First-principles data

In experiments on SrF2 (Fm-3m), the formation enthalpy is -1217.1 kJ/mol, or -4.2048 eV/atom (cubic, 298 K). PBE+D3 predicts that cubic SrF2 (Fm-3m) has a ΔHf of -4.00 eV atom⁻¹. In experiments on CsGeI3 (R3m), the volume is 42.79 Å³/atom (293 K, diffraction). PBEsol predicts that rhombohedral cesium germanium iodide has a mean atomic volume of 40.5 Å³ per atom. DD-r2SCANH with spin-orbit coupling predicts that sodium indium selenide (NaInSe₂) (R3̄m, No. 166) (r2SCAN-optimized structure) has a calculated E_gap of 2.22 eV. Experiment gives V2FeO4 (Fd-3m) a volume of 10.79 Å³/atom (diffraction). revPBE+D3 gives cubic V₂FeO₄ (remark: D3 may have made this false) a mean atomic volume of 10.4 Å³ per atom. r2SCANh gives barium mercury sulfide (BaHgS₂) (Pmc2₁, No. 26) (lattice parameters and atomic positions from r2SCAN+rVV10) a calculated E_gap of 1.98 eV. PBE predicts that szomolnokite (FeSO₄·H₂O) (C2/c, No. 15) has a calculated min. direct gap of 0.50 eV. r2SCANh predicts that Ag₂KSbS₄ (I4̄2m, No. 121) (lattice parameters and atomic positions from r2SCAN+rVV10) has a calculated E_gap of 1.23 eV. Experimentally, Bi4GeTe7 (P-3m1) has a band gap of 0.21 eV (powder, temperature dependence of resistivity in the intrinsic region). G0W0 and the Wannier-Mott model, for the lowest exciton, which may be dark or indirect gives Bi4GeTe7 (P-3m1) (on the r2SCAN+rVV10 structure) (remark: with the binding by the Wannier–Mott model) a calculated Eg^opt of 0.99 eV. As measured, LaC2 (I4/mmm) has a formation enthalpy of -17 kcal/mol, or -0.246 eV/atom (298 K). revPBE predicts that tetragonal lanthanum dicarbide has a ΔHf of -0.16 eV atom⁻¹. Measurements on Ni2TiSn (Fm-3m) find a = 6.095 Å (full-Heusler cubic, powder). B3LYP gives the Ni-Ti-Sn compound Ni₂TiSn (Fm3̄m, No. 225) a lattice constant a of 6.134 Å. In the lab, Dy2S3 (Pnma) shows a = 7.284, b = 3.881, c = 15.143 Å (diffraction, on the paper's own axes). optB86b-vdW gives Dy2S3 (Pnma) a lattice constant a of 7.245 Å, a unit-cell parameter b of 3.863 Å and a cell length c of 15.083 Å. Experimentally, Al2O3 (R-3c) has a = 4.758 Å (sapphire). HSE06 gives alpha-Al2O3 (R-3c) a lattice constant a of 4.754 Å and a cell length c of 12.979 Å.